DFT results

compound	space group	theory	remark	calculated energy band gap [eV]	lab value
Y2O2S	P6_3/mmc, #194	HSE06	-	3.98	Y2O2S (P-3m1): band gap = 4.8 eV
silver scandium indium sulfide Ag2ScInS4	Imma, #74	HSE06	-	0.99	-
Cr2O4F	C2/c, #15	HSE06	-	2.88	-
magnesium indium boride Mg3In2B2	R-3m, #166	r2SCAN	-	0.00	-
platinum rhenium oxide PtRe2O6	P-31m, #162	HSE06	-	0.92	-
V4C3	R-3m	r2SCAN	-	0.00	-
ZnGaGeN3	P2_1, #4	HSE06	-	3.16	ZnGaGeN3 (alloy, P63mc): band gap = 3.03 eV (diffuse reflectance)
In-Sn compound In2Sn	P-3m1, #164	r2SCAN+rVV10	-	0.00	-
strontium platinum arsenide SrPt2As2	Pbcn, #60	HSE06	-	0.61	SrPt2As2 (incommensurate orthorhombic variant of CaBe2Ge2 type): band gap = 0 eV (a metal, no gap)
BaSrMgP2	Cmc21	HSE06	-	1.80	-
LaScP2O2N4	C2/c	HSE06	-	4.23	-
BaDy2O4	Pnma	HSE06	4f levels left out	4.75	-
SrNd3Te4	Pm-3m	PBEsol	4f levels left out	0.00	-
Ba(IO3)2	C2/c, #15	DD-r2SCANH with spin-orbit coupling	-	6.21	-
beryllium sulfide BeS	Cmc2_1, #36	HSE06	-	4.32	BeS (F-43m): band gap = 5.5 eV
LiBeP	Pnma	r2SCAN+rVV10	-	1.59	-
magnesium tin telluride MgSn4Te5	C2/m, #12	HSE06	-	0.32	-
NaLiMgSiS4	Pc, #7	HSE06	-	4.70	-
ordered Ga0.5Al0.5N	R3m, #160	r2SCAN	-	3.21	-
hafnium nickel bismuth antimonide Hf3Ni3Bi3Sb	R3c, #161	HSE06	-	0.79	-
ZnGa2GeN4	I-4, #82	HSE06	-	2.83	ZnGa2GeN4 (alloy, P63mc): band gap = 3.02 eV
hafnium sulfide Hf3S4	Cmmm, #65	r2SCAN	-	0.00	-
K3Bi3Ti4V2O18	P2	HSE06	-	3.38	-
NbTeOF7	Cm, #8	HSE06	-	5.77	-
B21O24N5	C2	HSE06	-	6.43	-
titanium gallium oxide Ti3GaO	Cmcm, #63	r2SCAN	-	0.00	band gap = 0 eV (metallic, no gap)
CdAu2SnS4	P2/c	HSE06	-	1.35	-
BaCeAsP	F-43m, #216	HSE06	-	0.95	-
ordered In2Te3.5Se1.5	P2/m, #10	G0W0 with spin-orbit coupling	-	1.21	-
NaBaTiNbO6	Cm, #8	HSE06	-	3.68	-
Ge5O6	F-43m, #216	r2SCAN	-	3.59	-
titanium tin oxide TiSn3O8	Pc, #7	G0W0 with spin-orbit coupling	-	3.58	-